DFT results

[HSE06] delafossite LaCuO2 (R-3m), +1% uniaxial strain along [11-20] (remark: without LO-TO splitting): top optical phonon = 642 cm-1; vs experimental value: unstrained LaCuO2 (3-layer polytype, R-3m): highest zone-centre phonon = 652 cm⁻¹ (powder, Raman)
[HSE06] mazorite (Ba₃P₂O₈), strained +4.5% in shear between [11̄00] and [112̄0]: theoretical smallest direct gap = 7.051 eV
[OFR2] Pt-Ga compound Pt₇Ga (Fm3̄m), at the lattice parameters of Rh₇Ga (remark: doubtful): density of states within about 0.2 eV of the Fermi level = 0.982 states/eV per atom
[LDA] In₃AlN₃P (P3m1): volume = 16.1 Å³/atom
[PET-OMat-S (machine-learned potential)] CaRu₂GeAs (I4mm): volume = 18.4 Å³/atom
[r²SCAN] scandium copper gallium oxide ScCu₂GaO₄ (P3̄m1), at 4 GPa: change in volume = -2.521 %
[PBEsol] Mn2RuGa3 (P4/mmm) (remark: doubtful: it relaxed to a cell whose proportions differ from the given one's by over 8%): volume = 12.8 Å³/atom
[BEEF-vdW] Hf2WPd (P4/mmm): elastic constant C13 = 119.2 GPa, elastic constant C33 = 212.5 GPa, elastic constant C44 = 68.43 GPa, Poisson's ratio (Hill average) = 0.330, longitudinal speed of sound in a polycrystal = 4.066 km/s, transverse speed of sound in a polycrystal = 2.050 km/s
[HSE06] rubidium potassium indium bromide Rb₂KInBr₄ (P2/m), uniaxial strain ε = -1% along [001]: theoretical band gap = 3.87 eV
[rVV10] Al₄TeS₃ (Cm): energy of formation = -0.82 eV/atom
[LDA] CaLaAgSeTe₂ (Cmcm) (remark: doubtful: it includes the strain energy of another functional's geometry): energy of formation = -1.28 eV/atom
[AM05] AgCu₂AsS₄ (I4̄2m) (remark: doubtful: it includes the strain energy of another functional's geometry): energy of formation = -0.12 eV/atom
[PET-OMat-S (machine-learned potential)] zirconium tin oxide ZrSnO₄ (I4̄m2), ε_biax = +1.6% in the (001) plane: energy relative to the unstrained cell = 5.077 meV/atom, mean in-plane stress, positive in tension = 3.484 GPa
[MACE-MPA-0 (machine-learned potential)] Ca₂SeTe (R3̄m): volume = 29.6 Å³/atom
[r²SCAN] HgGeF₆ (R3̄): lattice constant a = 5.107 Å, lattice constant c = 14.24 Å, density = 5.998 g/cm³, mean distance to the nearest neighbour = 1.867 Å
[HSE06+D3(BJ)] zirconium platinum sulfide ZrPtS₄ (C2/m): highest zone-centre vibration of the computed cell = 375.4 cm⁻¹
[MACE-MPA-0 (machine-learned potential)] V-Rh-Ga compound V₂RhGa (P4/mmm): volume = 13.8 Å³/atom
[r²SCAN] Zn₂PBr (I4̄2d), uniaxial strain ε = -1% along [001]: static permittivity = 12.8
[PBEsol] Au₂HgGeTe₄ (I4̄2m): density of states within about 0.2 eV of the Fermi level = 0.170 states/eV per atom, shear modulus (Hill average) = 14.54 GPa, Young's modulus (Hill average) = 39.95 GPa, elastic constant C11 = 66.25 GPa, elastic constant C12 = 46.79 GPa, elastic constant C13 = 47.67 GPa
[LDA] zinc zirconium nitride ZnZr₂N (R3̄m): energy of formation = -1.20 eV/atom
[BEEF-vdW] In₂Ga₃N₄Sb (R3m): density of states within about 0.2 eV of the Fermi level = 0.128 states/eV per atom
[SevenNet-0 (machine-learned potential)] Mg-Pt-Sn compound Mg₂PtSn (P6₃/mmc): volume = 19.8 Å³/atom
[rVV10] ReSn₂S₂Se₄ (P3m1): density = 6.114 g/cm³, mean distance to the nearest neighbour = 2.630 Å, lattice constant a = 3.776 Å, lattice constant c = 17.68 Å, mean distance from the Re site to its 6 nearest neighbours = 2.528 Å
[PBEsol] Mg4Se3Te (R3m): volume = 27.8 Å³/atom
[PBEsol] tin germanide SnGe (R3̄m), at 1 GPa: volume = 28.2 Å³/atom
[PBEsol] Be2SeTe (I-42d): static permittivity = 8.3
[PBEsol] tungsten aluminum gallium sulfide W₂AlGaS₈ (Cm), strained +2.25% in shear between [010] and [100] (remark: without LO-TO splitting): top optical phonon = 436 cm-1
[MACE-MPA-0 (machine-learned potential)] Na₂Mg₂Si₂O₇ (P3̄1m): elastic constant C44 = 29.25 GPa, Poisson's ratio (Hill average) = 0.295, longitudinal speed of sound in a polycrystal = 7.833 km/s, transverse speed of sound in a polycrystal = 4.221 km/s, elastic Debye temperature = 627.1 K
[HSE06] SnGeO₄ (Cmmm): theoretical band gap = 3.05 eV
[MS0] Mg3HgS4 (P-43m), -2.25% uniaxial strain along [001], other dimensions held: energy relative to the unstrained cell = 3.069 meV/atom, uniaxial stress, positive in tension = -1.755 GPa
[PBEsol] YTa₂Si₂C (P4/mmm): volume = 16.5 Å³/atom
[PBEsol] Pt4Cd (R-3m): density of states within about 0.2 eV of the Fermi level = 1.218 states/eV per atom, shear modulus (Hill average) = 61.69 GPa, Young's modulus (Hill average) = 170.2 GPa, elastic constant C11 = 331.8 GPa, elastic constant C12 = 180.1 GPa, elastic constant C13 = 187.3 GPa